Calculated properties

| formula | space group | case | theory | remark | result | measured |
|---|---|---|---|---|---|---|
| CsAcSSe | R3m | (11-20) surface, 4.5 Å film | sX-LDA | - | calculated E_g 2.71 eV | - |
| PtTi₆Te₂ | P6̄2m | (101̄0) face, 12.5 Å slab | r²SCAN+SOC | doubtful: it includes the strain energy of another functional's geometry | surface energy 1.33 J m-2 | - |
| Mn₂Ti₇ | C2/m | (001) face, 17.9 Å slab | r²SCAN+rVV10 | - | calculated E_g 0.00 eV | - |
| Ni₅Fe | Cmmm | (010) face, 10.4 Å slab | MACE-MPA-0 (machine-learned potential) | - | surface energy 2.35 J m-2 | - |
| Nb₄Ta₃N₇ | Amm2 | substitutional O impurity at the N site (site 1 of 7), O doping level: 7.14% | HSE12s | - | electronic density of states near the Fermi level (within about 0.4 eV) 0.105 states/eV per atom | - |
| Mg₃BN₃ (magnesium boron nitride) | P4/mmm | - | HSE06 | - | atomic volume 10.6 Å3/atom | Mg3BN3 (P63/mmc): volume = 12.46 Å³/atom (diffraction) |
| Zn4SiGeO8 | I-4 | - | LDA | - | effective mass of electrons 0.29 m0 | - |
| CrTaB₄ | P6/mmm | (112̄0) face, 4.6 Å slab | HSE06 | doubtful: it includes the strain energy of another functional's geometry | surface energy 3.51 J m-2 | - |
| Fe₃Mg₂P | R3̄m | substitutional Zn impurity at the Fe site, 1 in every 12 substituted | r²SCAN+rVV10 | not the ground state | electronic density of states near the Fermi level (within about 0.4 eV) 0.604 states/eV per atom; spin polarization around the Fermi energy -35.78 %; total magnetization of the cell 23.29 μ_B; largest local magnetic moment (spin contribution) 2.447 μ_B | - |
| PdTi | - | (100) surface slab, ca. 11 Å thick, outermost palladium exchanged for nickel | HSE06 | - | work function 3.99 eV | - |
| orthorhombic tin monoselenide | Pnma | - | HSE06 | - | calculated widest band gap in the vicinity of the Fermi level 1.035 eV; calculated ε(lowest unoccupied) − ε(highest occupied) 1.035 eV | band gap = 0.91 eV (300 K, optical absorption edge) |
| Ni₆Fe₅Si | C2/m | - | r²SCAN | - | electronic density of states near the Fermi level (within about 0.4 eV) 0.594 states/eV per atom; spin polarization around the Fermi energy -47.75 %; largest local magnetic moment (spin contribution) 3.014 μ_B | - |
| SrKSb | P6₃/mmc | - | MACE-MPA-0 (machine-learned potential) | - | C44 19.39 GPa; Poisson's ratio ν_H in the Hill approximation 0.244; longitudinal wave speed c_L in a polycrystal 3.290 km/s; transverse elastic wave velocity in the polycrystal 1.914 km/s; Debye temperature from elastic constants 193.1 K | - |
| Hf3Si | Pm-3m | (111) surface, 12.2 Å film | HSE06 | doubtful: it includes the strain energy of another functional's geometry | surface energy 1.73 J m-2 | - |
| Sn3GeO8 | Cm | neutral O interstitial, 36-atom cell, from the pure elements | SCAN+rVV10 | doubtful: it includes the strain energy of another functional's geometry | formation enthalpy 1.49 eV | - |
| CuAuPt₄ | P4/mmm | (110) face, 7.8 Å slab | vdW-DF3-opt1 | doubtful: it includes the strain energy of another functional's geometry | surface energy 2.05 J m-2 | - |
| Pt₆CrSb | P4/mmm | neutral Cr vacancy, calculated in a cell of 32 atoms | PBEsol+DMFT | - | largest persistent d-electron local moment in the paramagnet 4.005 μ_B; largest instantaneous d-shell magnetic moment 4.143 μ_B | - |
| CsCuBr₃ (cesium copper tribromide) | I4/mmm | - | HSE06 | - | calculated widest band gap in the vicinity of the Fermi level 2.930 eV; calculated ε(lowest unoccupied) − ε(highest occupied) 0.418 eV | CsCuBr3 (orthorhombic, face-sharing octahedral dimers, C2221): band gap = 1.8 eV (powder, 300 K, diffuse reflectance UV-Vis) |
| BaSrPt2Sn6 | Amm2 | - | r²SCAN | - | electronic density of states near the Fermi level (within about 0.4 eV) 0.351 states/eV per atom; arithmetic mean of the Voigt and Reuss shear moduli 24.95 GPa; Hill-averaged Young's modulus 66.82 GPa; ΔH_mix relative to BaPtSn₃ (I4mm) and SrPtSn₃ (I4mm) 0.827 meV atom⁻¹; Poisson's ratio ν_H in the Hill approximation 0.339; longitudinal wave speed c_L in a polycrystal 3.525 km/s | - |
| AlSc₆N₇ | R3̄ | substitutional P impurity at the N site (next to 6 Sc), 1 in every 14 substituted | r²SCAN+D3(BJ) | - | substitutional energy 4.02 eV | - |
| Zn₈BS₉ | Cm | small pair separation | HSE06 | doubtful: it includes the strain energy of another functional's geometry | pair interaction energy E_int (negative values indicate attraction) -1.147 eV | - |
| KHS (potassium hydrogen sulfide) | Pmc2₁ | (110) face, 4.1 Å slab | PBEsol | - | separation of the film's two opposite outermost atomic planes 2.864 angstrom; smallest interatomic separation 1.354 angstrom | - |
| InGa3N2Sb2 | Cm | (010) surface, 7.6 Å film | rev-vdW-DF2 | - | calculated lowest direct band-gap energy E_dir 0.692 eV | - |
| Sn₄CuAu₂ | C2/m | (001) face, 5.9 Å slab | PBEsol | - | surface energy 0.55 J m-2 | - |